Within r2SCAN+rVV10, USbSe (P4/nmm) (remark: the magnetic order is undecided) is found to have a magnetic moment of 0.93 μB/atom. In experiments on USbSe (P4/nmm), the saturation moment per atom is 0.56 μB (5 K, spontaneous moment from easy-axis magnetisation).
Within r2SCAN+U, dicalcium ferrite (Pbam) is found to have a magnetic moment of 0.00 μB/atom.
GdRe2SiC (Cmcm) was studied in r²SCAN, where its magnetic moment equals 0.00 μB/atom.
Within r²SCAN, AgCu2NiS4 (I-42m) (remark: the magnetic order is undecided) is found to have a magnetic moment of 0.00 μB/atom.